Calculated properties

Crystal	Space group	System	Method	Remark	Highest phonon wavenumber at q = 0 (without LO–TO splitting) [cm⁻¹]	measured
cubic CoRh2In	Fm-3m	-	MACE-MPA-0 (machine-learned potential)	without LO-TO splitting	197	-
tetragonal MgAu2Se4	I4_1/a	-	r2SCAN	without LO-TO splitting	243	-
TaHfMo2P4	Pmm2	-	PET-OMAD-S (machine-learned potential)	without LO-TO splitting	420	-
MgHgO2	C2/c	-	SevenNet-l3i5 (machine-learned potential)	without LO-TO splitting	617	-
rhombohedral IrCo3Si4	R3	-	PET-OMAD-S (machine-learned potential)	without LO-TO splitting	432	-
CsAlSi	P-6m2	-	PBEsol	without LO-TO splitting	430	-
tetragonal MgCdHg2S4	I-42m	-	PET-OMAD-S (machine-learned potential)	without LO-TO splitting	334	-
cubic ScRhFeCd	F-43m	-	PBEsol	without LO-TO splitting	221	-
La3Mg2Ga	P-3m1	on the lattice of La3In2Ga	PBEsol	without LO-TO splitting	211	-
tetragonal Hf2MoIn	P4/mmm	-	HSE06	without LO-TO splitting	206	-
trigonal PtSeTe	P-3m1	[1-100] axis strained uniaxially by -1.5%	rVV10	without LO-TO splitting	192	-
orthorhombic NiAg5	Cmmm	-	PET-OMat-S (machine-learned potential)	without LO-TO splitting	176	-
tetragonal ordered Hf1.5Ti0.5Rh	P4mm	-	HSE06	without LO-TO splitting	271	-
monoclinic Bi4As2TeSe3	Cm	-	r2SCAN	without LO-TO splitting	246	-
orthorhombic Sr2CdBiSb	Cmc2_1	-	PBEsol	without LO-TO splitting	154	-
CuIn5	P4/mmm	on the lattice of AuIn5	r2SCAN	without LO-TO splitting	107	-
tetragonal B2NP	P-4m2	(110) in-plane biaxial strain of -1.5%	PBEsol	without LO-TO splitting	994	-
monoclinic KRbTl2O2	Cm	-	r2SCAN+D3(BJ)	without LO-TO splitting	376	-
tetragonal CsCdTlF4	I4mm	constrained to the CsMgTlF4 lattice	PET-MAD-S 1.6 (machine-learned potential)	without LO-TO splitting	637	-
rhombohedral RbLi2YCl6	R-3	at p = 6 GPa	SG4	without LO-TO splitting	384	-
hexagonal lithium peroxide (LiO)	P-6m2	-	PBEsol	without LO-TO splitting	839	LiO (P63/mmc): highest zone-centre phonon 790 cm⁻¹ (powder, Raman)
Rh2In2Sn	P-3m1	-3% biaxial strain in the (0001) plane	SevenNet-l3i5 (machine-learned potential)	without LO-TO splitting	171	-
scheelite zirconium germanate	-	(100) in-plane biaxial strain of +0.8%	PBEsol	without LO-TO splitting	759	unstrained ZrGeO4 (I41/a): highest zone-centre phonon 802 cm⁻¹ (powder, Raman spectroscopy)
BaZrCu	P4/nmm	-	MACE-MPA-0 (machine-learned potential)	doubtful: it relaxed to a cell whose proportions differ from the given one's by over 8%; without LO-TO splitting	147	-